First-principles data

Task: estimate the MACE-MPA-0 (machine-learned potential) result for BaSrZr₂O₆ [Amm2].
Answer: V/N 15.1 Å3/atom

Q: What does PBE give for vacancy-ordered double perovskite cesium hexachloroplumbate(IV)?
A: The V/N is 35.4 Å3/atom.
Experimentally, Cs2PbCl6 (Fm-3m) has a volume of 31.39 Å³/atom (diffraction).

Q: What does r²SCAN give for Pb2CdHg3Se2Te4 [Cm]?
A: The V/N is 33.8 Å3/atom.

Q: What does PBE+D3(BJ) give for ZrSnTe4 [P2/m]?
A: The V/N is 30.5 Å3/atom.

Task: estimate the PBEsol result for SnGe₄Si [Imm2].
Answer: V/N 24.2 Å3/atom

Q: What does PET-OMat-S (machine-learned potential) give for Nb2CoCuSn2 [P3m1]?
A: The V/N is 17.2 Å3/atom.

Q: What does PBE give for YAlSi [Cmcm]?
A: The V/N is 19.7 Å3/atom.
Measurements on it find a volume of 19.57 Å³/atom (diffraction).

Task: estimate the PET-OMat-S (machine-learned potential) result for titanium orthosilicate (TiSiO₄) [Pmc2₁].
Answer: V/N 19.6 Å3/atom

Q: What does PBE give for MnPtSb [F-43m]?
A: The V/N is 20.1 Å3/atom.
In experiments on it, the volume is 19.86 Å³/atom (diffraction).

Q: What does PET-OMat-S (machine-learned potential) give for TiTaAl4 [Amm2]?
A: The V/N is 16.0 Å3/atom.

Task: estimate the PBEsol result for lanthanum monoselenide (LaSe) [Immm].
Answer: V/N 27.3 Å3/atom
In experiments on LaSe (Fm-3m), the volume is 27.65 Å³/atom (diffraction).

Q: What does r²SCAN give for CdSn2O3 [C2/m]?
A: The V/N is 17.7 Å3/atom.

Q: What does PET-OMat-S (machine-learned potential) give for PtNiGeSi [Pmc21]?
A: The V/N is 14.5 Å3/atom.

Task: estimate the SevenNet-l3i5 (machine-learned potential) result for tellurium (Te) [C2].
Answer: V/N 35.4 Å3/atom
When Te (P3221) is measured, the volume is 33.77 Å³/atom (diffraction).

Task: estimate the SevenNet-0+D3(BJ) (machine-learned potential) result for anatase-type zirconium dioxide [I4₁/amd].
Answer: V/N 14.7 Å3/atom
Experiment gives ZrO2 (P21/c) a volume of 11.74 Å³/atom (diffraction).

Task: estimate the r²SCAN result for zinc blende cadmium selenide [F-43m].
Answer: V/N 28.9 Å3/atom
When CdSe (P63mc) is measured, the volume is 28.05 Å³/atom (diffraction).

Q: What does r²SCAN give for GeCSi₄ [C222₁]?
A: The V/N is 16.4 Å3/atom.

Task: estimate the MS2 result for Si7C [P-43m].
Answer: V/N 17.3 Å3/atom

Task: estimate the AM05 result for TiRh [R-3m].
Answer: V/N 14.8 Å3/atom
When TiRh (P4/mmm) is measured, the volume is 14.95 Å³/atom (diffraction).

Task: estimate the PBE result for SnSiO4 [C2221].
Answer: V/N 17.5 Å3/atom

Task: estimate the PBE result for germanium (Ge).
Answer: V/N 23.9 Å3/atom
In experiments on Ge (Fd-3m), the volume is 22.63 Å³/atom (298 K, diffraction).

Task: estimate the PBE result for ScBr₂Cl [Pm] (remark: doubtful: it relaxed to a cell whose proportions differ from the given one's by over 8%).
Answer: V/N 39.9 Å3/atom

Q: What does LDA give for NbMo [I4₁/amd]?
A: The V/N is 15.9 Å3/atom.

Task: estimate the r²SCAN result for Ta₂NbC₃ [Immm].
Answer: V/N 11.2 Å3/atom

Task: estimate the r²SCAN result for GaAl₄P₅ [Imm2].
Answer: V/N 20.5 Å3/atom

Task: estimate the revPBE result for CaCu₂Pt₃ [Cmmm].
Answer: V/N 17.6 Å3/atom

Q: What does PBEsol give for In₂CrO₆ [P-31m]?
A: The V/N is 11.2 Å3/atom.

Q: What does PET-OMat-S (machine-learned potential) give for lithium thioantimonite (Li₃SbS₃) [R-3]?
A: The V/N is 20.7 Å3/atom.

Q: What does r²SCAN give for Sr2Pd4As2SbP [P4mm]?
A: The V/N is 20.3 Å3/atom.

Q: What does AM05 give for Zn4SeS3 [P-43m]?
A: The V/N is 20.5 Å3/atom.

Task: estimate the PBEsol result for Co₂Ni₂PtCuAl₆ [Pmm2].
Answer: V/N 12.2 Å3/atom

Q: What does r²SCAN give for B1 aluminum nitride?
A: The V/N is 8.2 Å3/atom.
As measured, AlN (P63mc) has a volume of 10.43 Å³/atom (diffraction).